$\mathrm{As_{S}}$ (site 1 of 3) in ZnCd$_{4}$S$_{3}$Se$_{2}$ [Cm] (sublattice concentration 1/9) was studied in DFT (PBEsol) (remark: doubtful: the moment doesn't fit the electron count, so bands are partly filled on this k-mesh), where its net spin moment of the cell equals 0.536 μB and its largest spin moment on one atom equals 0.089 μB.

Within HSE06@PBE, a (110) slab of C [Fd$\bar{3}$m] (H-capped slab of thickness 5.0 Å) is found to have an electron affinity of 0.9 eV.

Within r2SCAN meta-GGA, the (10-10) surface of In3Al3P3Sb2As [P31m] (18.9 Å film) is found to have an electron affinity of 3.9 eV.

beta-Zn2V2O7 [C2/m] was studied in r2SCAN meta-GGA, where its volume equals 12 Å³ per atom. When it is measured, the volume is 12.71 Å³/atom (diffraction).

Within DFT (PBEsol), a neutral Ge vacancy (site 2 of 5) in Ge5Si9 [R3m] (42-atom cell, Si-rich) (remark: doubtful) is found to have a defect formation energy of 2.8 eV.

The (11-20) surface of CdZnS2 [P3m1] (3.9 Å film) was studied in PBE0@PBE, where its calculated smallest direct gap equals 4.500 eV.

Within BLYP, a (11$\bar{2}$0) slab of NiCuSeTe [R3m] (d$_{slab}$ = 5.5 Å) is found to have a density of states within about 0.2 eV of the Fermi level of 0.583 states/eV per atom.

SbTaSe4 [Cm] was studied in r2SCAN meta-GGA (remark: doubtful: it includes the strain energy of another functional's geometry), where its energy of formation equals -0.4 eV per atom.

MoNbCN [P6$_{3}$mc] was studied in PET-MAD-S 1.6 (machine-learned potential), where its shear modulus (Hill average) equals 175.4 GPa, its Young's modulus (Hill average) equals 433.2 GPa, its elastic constant C11 equals 474.5 GPa, its elastic constant C12 equals 161.1 GPa, its elastic constant C13 equals 154.2 GPa and its elastic constant C33 equals 567.9 GPa.

Within HSE06 hybrid DFT, Al6C3N2 [R-3m] (remark: doubtful) is found to have a calculated widest gap near the Fermi level of 0.241 eV.

Within DFT (PBEsol), AgO (silver oxide) [P4$_{2}$/mmc] (at a (001) biaxial strain of -0.8%) is found to have a lattice constant a of 3.201 Å and a lattice constant c of 5.524 Å.

La$_{4}$O$_{2}$Se$_{3}$S [Pmc2$_{1}$] was studied in SevenNet-l3i5 (machine-learned potential), where its transverse speed of sound in a polycrystal equals 1.802 km/s and its elastic Debye temperature equals 205.3 K.